Simulation summary

4H-SnS2 (space group P63mc), at 8 GPa | DD-RSH-CAM | calculated minimum direct band gap: 2.216 eV | optical transition energy (median): 6.346 eV [lab value: SnS2 (P-3m1) at ambient pressure: smallest direct gap 2.88 eV (optical measurement)]
C4H12Br6O4Ta2 (space group #2), -1.5% equibiaxial strain in (001) | HSE06+D3 | cell parameter a: 6.532 Å | b-axis lattice constant: 7.147 Å | c-axis lattice parameter: 9.549 Å | crystal density: 3.820 g/cm³ | mean nearest-neighbour distance: 1.491 Å | min. Ta–1NN distance: 1.812 Å [lab value: C4H12Br6O4Ta2 (P-1): a = 6.51, b = 7.174, c = 9.206 Å (100 K, X-ray diffraction, on the paper's own axes)]
C8H8N4O2 (space group #14), at a pressure of 1 GPa | rVV10 | calculated energy gap: 4.13 eV
SrCaAg2AsP (space group #164), -1.5% equibiaxial strain in (0001) | PBEsol | E_strain: 6.104 meV per atom | mean in-plane stress σ_∥ (positive = tensile): -2.981 GPa
Tl2PbF2I4 (space group #139) | LDA (remark: doubtful: it includes the strain energy of another functional's geometry) | ΔH_f: -1.13 eV per atom
MgZnTe2 (space group #31), uniaxial strain ∥ [100]: +1% | r2SCAN | cell volume per atom: 31.2 Å3/atom
Mo2NbSnS8 (space group #38), uniaxial strain ∥ [001]: -1.6% | r2SCAN+D3(BJ) | cell volume per atom: 19.5 Å3/atom
Ba4Sn2SO7 (space group #12) | HSE06 (remark: doubtful) | direction-averaged hole mass m_h (harmonic mean): 0.989 m_e